Calculated properties

Li4BeN2 [Immm] / r²SCAN / calculated smallest direct band-gap energy E_g,dir: 1.84 eV
NiMo2O6 [Pnnm] / r2SCAN+U / V/N: 11.0 A^3/atom
NiBe2B [Pnma] / PBE / V/N: 8.0 A^3/atom
Cs5Sc2Ga3S10 [C2/c] / HSE06 / calculated bandgap: 3.98 eV
Li6BeSiH4 [I4/mmm] / r²SCAN / formation enthalpy: -0.26 eV per atom
orthoferrite SmFeO3 [Pnma] / r²SCAN / maximal altermagnetic spin-splitting energy: 0.07 eV / mean altermagnetic band splitting: 0.013 eV / altermagnetic (AM) stabilisation energy ΔE = min(E_non-AM) − min(E_AM): 39.6 meV per magnetic atom
Mn4SiO6 [I-4], transition: Néel / r2SCAN+U fit to orders / T_N^MF (total-energy mapping): 311 K / θ_CW (fit to energies of magnetic configurations): -527 K / spin-wave bandwidth (total-energy mapping method): 39 meV / spin-wave velocity v_sw from exchange constants fitted to different magnetic orders: 11.5 km/s
lanthanum cobaltite [P-1], transition: Curie / r2SCAN+U fit to orders, Monte Carlo / Curie temperature T_C by total-energy mapping: 321 K; vs measured: LaCoO3 (perovskite, pseudocubic): Curie temperature = 85 K (epitaxial film, tensile-strained on SrTiO3/Si(100), SQUID magnetometry)
HfONH [Pnma] / r2SCAN+D4 / total magnetic moment per atom: 0.00 Bohr magnetons per atom
NaCrO2(SO4) [Ama2] / r2SCAN+U / largest site-resolved magnetic moment: 0.70 μB / magnetization: 0.00 T / energy change from FM to the most stable non-FM ordering: -85.9 meV per magnetic atom
Fe7P [Im-3m], transition: Curie / PBE linear response, mean field / Curie temperature T_C in the mean-field approximation (linear-response method): 985 K
Bi2AlI5 [P21/m] / r2SCAN+D4 / formation enthalpy: -0.51 eV per atom
NbMoO2F4 [I4/m] / r2SCAN+U / total magnetic moment per atom: 0.00 Bohr magnetons per atom
trilithium heptaphosphide [R3c] / r²SCAN / calculated bandgap: 2.52 eV
Rb2Co2O5 [R-3m] / r2SCAN+U / largest site-resolved magnetic moment: 2.78 μB / magnetization: 0.00 T / energy change from FM to the most stable non-FM ordering: -548.3 meV per magnetic atom
Li5Mn3P4 [I-42m] / r²SCAN (remark: the magnetic order is undecided) / largest site-resolved magnetic moment: 3.75 μB / magnetization: 0.24 T / magnitude of the spin polarization at the Fermi level: 100 %
ScFe2Ge2 [Pbcm] / PBE / calculated smallest direct band-gap energy E_g,dir: 0.22 eV
NaGd3As2S2 [R-3m] / r2SCAN+rVV10 / V/N: 24.1 A^3/atom
AgCuS [Cmcm] / r2SCAN+rVV10 / V/N: 18.5 A^3/atom; vs measured: volume = 18.00 Å³/atom (diffraction)
sodium disulfate [P1] / PBE / formation enthalpy: -1.58 eV per atom; vs measured: Na2S2O7 (P-1): formation enthalpy = -1925.1 kJ/mol, or -1.8138 eV/atom (298 K)
MgTiSCl3 [Pc] / r2SCAN+U+rVV10 / volumetric mass density: 2.67 g/cm^3 / decomposition energy (negative if stable): 33 meV atom⁻¹
WO2Br2 [Fmm2] / r2SCAN+rVV10 / total magnetic moment per atom: 0.00 Bohr magnetons per atom
LuCo5 [P6/mmm] / r²SCAN / largest site-resolved magnetic moment: 1.86 μB / magnetization: 1.16 T / magnitude of the spin polarization at the Fermi level: 77 % / energy change from FM to the most stable non-FM ordering: 82 meV per magnetic atom
TlAlTe2 [I-42d] / HSEsol / calculated smallest direct band-gap energy E_g,dir: 2.31 eV / volumetric mass density: 6.06 g/cm^3 / decomposition energy (negative if stable): 82 meV atom⁻¹